Calculated properties

According to HSEsol, CsTlTiO₃ (Cmcm) has a computed band gap of 3.98 eV.

At the hybrid DFT (HSE06) level, Bi₂Th₃O₈I₂ (R-3m) shows a computed band gap of 3.00 eV.

According to DFT (PBE), Cs₂AgNbSe₄ (Fddd) has a computed band gap of 1.84 eV.

According to DFT (PBE), YPtGa (Pnma) has a computed band gap of 0.00 eV.

At the r2SCAN+rVV10 level, PdTeS (Pca2₁) shows a computed band gap of 0.32 eV.

According to r2SCANh, ZnBe₂N₂ (C2/m) has a computed band gap of 3.72 eV.

According to hybrid DFT (HSE06), Rb₂K₂O(O₂) (Pmmm) has a computed band gap of 2.92 eV.

According to DFT (PBE), TlNi₂S₂ (I4/mmm) has a computed band gap of 0.00 eV. In the lab, it shows a band gap of 0 eV (ThCr2Si2-type tetragonal, metallic, no gap).

According to hybrid DFT (HSE06), SrCa₃Pb₂ (I-42d) has a computed band gap of 1.01 eV.

According to DFT (r2SCAN), Mn₄Co₂Si₃ (Amm2) has a computed band gap of 0.00 eV.

According to hybrid DFT (HSE06), CaTa₂O₆ (P-31m) has a computed band gap of 5.85 eV. When CaTa2O6 (phase not stated) is measured, the band gap is 4.0 eV.

At the HSEsol level, RbPbF₃ (I4/mcm) shows a computed band gap of 4.06 eV.

At the HSEsol level, KYSiS4 (P21) shows a computed band gap of 3.77 eV.

According to r2SCAN+U, Li₂CoCl₄ (Cmmm) has a computed band gap of 3.28 eV.

At the hybrid DFT (HSE06) level, Bi₂O₂S (Pnnm) shows a computed band gap of 1.55 eV.

At the DFT (r2SCAN) level, FeCo₂Ni₂Al₃ (Pn-3m) shows a computed band gap of 0.00 eV.